Simulation summary

Formula	Symmetry	System	Theory	Remark	Result	measured
HgBi2	Fmmm, no. 69	-	revPBE	-	calculated band gap 0.00 eV	-
TiSiC2	P3m1	on the lattice of NbSiC2	HSE06	-	calculated band gap 1.64 eV	-
Sc5AlN6	R3, no. 146	using the Ga5AlN6 cell parameters	LDA	doubtful	hole mass (harmonic mean over directions) 2.268 m_e	-
Zr11VO24	Pmm2	+1% biaxial strain in the (001) plane	PBE	-	longest distance from O to its first shell of neighbours 2.671 Å; strain normal to the (001) plane -0.591 %	-
InSbSe3	-	sheet	PBEsol	-	lattice constant a 3.946 Å; lattice constant b 6.870 Å; mean distance to the nearest neighbour 2.747 Å; height between the outermost atoms 6.702 Å	-
TiMo	Cmmm, no. 65	ε_[010] = +0.5%, uniaxial	LDA	-	density of states within about 0.2 eV of the Fermi level 1.085 states/eV per atom; mean Fermi velocity 4.852 10⁵ m/s; energy relative to the unstrained cell -0.113 meV/atom; uniaxial stress, positive in tension 0.778 GPa	-
V5B2Si T2 phase	-	-	PET-OMAD-S (machine-learned potential)	-	volume 10.9 Å³ per atom	volume = 11.38 Å³/atom (diffraction)
HfZrC2	P4/mmm	-	PET-OMat-S (machine-learned potential)	-	energy relative to the R-3m order 2.001 meV/atom	-
fergusonite lanthanum niobate	C2/c, no. 15	ε_biax = +1% in the (010) plane, all other strains zero	MACE-MPA-0 (machine-learned potential)	-	energy relative to the unstrained cell 2.446 meV/atom; mean in-plane stress, positive in tension 2.646 GPa	-
Zn2Cd2Se3Te	Pmm2, no. 25	-	SevenNet-l3i5 (machine-learned potential)	-	energy of formation -0.60 eV per atom	-
Na2TaNbO6	R3, no. 146	-	r2SCAN	doubtful	hole mass (harmonic mean over directions) 4.023 m_e	-
PtAg3	Pm-3m	-	PBEsol	-	volume 16.1 Å³ per atom	-